First-principles data

alpha-Pt2Si | r2SCAN | average volume per atom 15.4 Å³/atom; vs observed: volume = 15.49 Å³/atom (diffraction)
Hg2SeTe [R3m] | AM05 | average volume per atom 33.0 Å³/atom
N2 Rb1 [No. 139], -0.75% isotropic strain within the (100) plane | LDA | average volume per atom 19.3 Å³/atom
NaLiGa8 [C2/m] | r2SCAN | average volume per atom 19.1 Å³/atom
ordered In0.5Ga0.5N [No. 156] | PBEsol | average volume per atom 13.6 Å³/atom
Ga1 I1 Mn1 S2 [No. 10] | PET-OMat-S (machine-learned potential) | average volume per atom 25.2 Å³/atom
Ga1 Lu2 O6 Sc1 [No. 187], uniaxially strained by +3% along [1-100] | LDA | average volume per atom 12.2 Å³/atom
Cd5S4Te [I-4m2] | Stillinger-Weber (force field) | average volume per atom 26.5 Å³/atom
ordered Co2Hf0.5Zr0.5Si2 [No. 65], under 2.5 GPa | PET-OMat-S (machine-learned potential) | average volume per atom 13.3 Å³/atom
In2 N1 P1 [No. 115] | LDA | average volume per atom 19.4 Å³/atom
ordered W0.25Mo0.75S2 [No. 25] | PET-MAD-S 1.6+D3(BJ) (machine-learned potential) | average volume per atom 17.9 Å³/atom
Ni3 Pd1 [No. 225] | PBE | average volume per atom 12.2 Å³/atom
Nb1 O4 Y1 [No. 119], under 8 GPa | PBEsol | average volume per atom 13.9 Å³/atom; vs observed: Nb1 O4 Y1 (C2/c) at ambient pressure: volume = 12.36 Å³/atom (diffraction)
B3 Ga1 N2 P2 [No. 156] | GFN1-xTB (tight binding) | average volume per atom 12.2 Å³/atom
BaPbZr2O6 [P4/mmm] | PBEsol | average volume per atom 14.5 Å³/atom
SnWO5 [Pmc21] | PET-OMat-S (machine-learned potential) | average volume per atom 17.5 Å³/atom